First-principles data

DFT (r2SCAN) run on PbTaSe2 in P-6m2 finished: cell volume per atom = 23 Å^3/atom [measured: volume = 23.96 Å³/atom (diffraction)]
r²SCAN+U run on monoclinic MgV2O6 (magnesium metavanadate) in C2/c, No. 15 finished: cell volume per atom = 14 Å^3/atom [measured: MgV2O6 (C2/m): volume = 11.28 Å³/atom (diffraction)]